{"formula": "Zn₂Sn₂P₃As", "sg": "C2, No. 5", "case": "-1% equibiaxial strain in (010)", "xc": "HSE06@PBE", "theoretical band gap [eV]": 1.4}
{"formula": "Co2FeAl", "sg": "Fm-3m", "xc": "revPBE", "theoretical band gap [eV]": 0.0}
{"formula": "Ga3AlN4", "sg": "P3m1", "case": "-1% uniaxial strain along [0001]", "xc": "GW (G₀W₀@PBE)", "theoretical band gap [eV]": 3.5, "expt.": "Ga3AlN4 (alloy, P63mc): band gap = 3.95 eV (film, 106 nm, 300 K, spectroscopic ellipsometry)"}
{"formula": "AuAlSb₄O₁₂", "sg": "P2/m, No. 10", "xc": "PBE+U", "theoretical band gap [eV]": 0.0}
{"formula": "ErZnPb", "sg": "F4̄3m, No. 216", "xc": "LAK", "remark": "not the ground state", "theoretical band gap [eV]": 0.0}
{"formula": "PtPdSe3S", "sg": "P21", "case": "-3% uniaxial strain along [010]", "xc": "HSE06@PBE", "theoretical band gap [eV]": 1.3}
{"formula": "GeSiO₄", "sg": "C2, No. 5", "case": "-3% (001) biaxial strain, out-of-plane dimension fixed", "xc": "GLLB-SC", "theoretical band gap [eV]": 7.6}
{"formula": "Zr₂V₃Fe", "sg": "R3̄m, No. 166", "xc": "PBE", "theoretical band gap [eV]": 0.0}
{"formula": "2H-GaSb", "xc": "PW91", "remark": "doubtful: the gap is so narrow that the bands may be crossed or inverted", "theoretical band gap [eV]": 0.1, "expt.": "GaSb (P63mc): band gap = 0.84 eV (nanostructure, monochromated valence EELS onset)"}
{"formula": "argutite (GeO₂)", "case": "+0.75% equibiaxial strain in (110)", "xc": "SCAN", "theoretical band gap [eV]": 1.5, "expt.": "unstrained GeO2 (rutile, P42/mnm): band gap = 4.68 eV"}
{"formula": "DyBi₂O₄I", "sg": "P4/mmm, No. 123", "xc": "rSCAN", "theoretical band gap [eV]": 1.2}
{"formula": "Cd₇Sn", "sg": "P4/mmm, No. 123", "case": "strained +4.5% in shear between [001] and [100]", "xc": "r²SCAN", "theoretical band gap [eV]": 0.0}
{"formula": "Sn₄S₅Se₃", "sg": "Cm, No. 8", "case": "+3% axial strain along [010] at fixed cross-section", "xc": "PBE+D3(BJ)", "theoretical band gap [eV]": 0.7, "expt.": "unstrained SnS1.25Se0.75 (alloy, P-3m1): optical gap = 1.71 eV (300 K, piezoreflectance)"}
{"formula": "IrMoO5", "sg": "Amm2", "case": "+1.2% biaxial strain in the (001) plane", "xc": "r²SCAN", "theoretical band gap [eV]": 0.0}
{"formula": "TaNbO₅", "sg": "P2₁/m, No. 11", "case": "-1.5% equibiaxial strain in (001)", "xc": "PBE0@PBE", "theoretical band gap [eV]": 4.6}
{"formula": "C40 VSi₂", "sg": "P6₄22, No. 181", "case": "-4.5% equibiaxial strain in (101̄0)", "xc": "r²SCAN", "theoretical band gap [eV]": 0.0, "expt.": "unstrained VSi2 (P6222): band gap = 0 eV (a metal, no gap)"}
{"formula": "Mg₂C", "sg": "Fm3̄m, No. 225", "xc": "GW (G₀W₀@PBE)", "theoretical band gap [eV]": 1.2}
{"formula": "wurtzite GaP", "case": "strained +1.2% in shear between [112̄0] and [0001]", "xc": "HSE06@PBE", "theoretical band gap [eV]": 2.0, "expt.": "GaP (P63mc): band gap = 2.19 eV (nanostructure, film, 10 K, photoluminescence excitation)"}
{"formula": "Zr₆CN₃", "sg": "R3, No. 146", "case": "+2.25% axial strain along [0001] at fixed cross-section", "xc": "PBE", "theoretical band gap [eV]": 0.0}
{"formula": "Ag₃AsSe₃", "sg": "R3c, No. 161", "xc": "HSE06@PBE", "theoretical band gap [eV]": 1.5}
{"formula": "Si₂N₂O", "sg": "Cmc2₁, No. 36", "xc": "mBJ", "theoretical band gap [eV]": 6.8}
{"formula": "rock-salt AgCl", "xc": "r²SCAN+D3(BJ)", "theoretical band gap [eV]": 1.4, "expt.": "band gap = 3.2 eV (rock-salt, 300 K, indirect)"}
{"formula": "InGa₃As₄", "sg": "Amm2, No. 38", "xc": "PBEsol", "theoretical band gap [eV]": 0.0, "expt.": "In0.25Ga0.75As (alloy, F-43m): band gap = 1.18 eV (film, strained on GaAs, optical measurement)"}
{"formula": "SnReSTe₃", "sg": "P3m1, No. 156", "xc": "rev-vdW-DF2", "theoretical band gap [eV]": 0.0}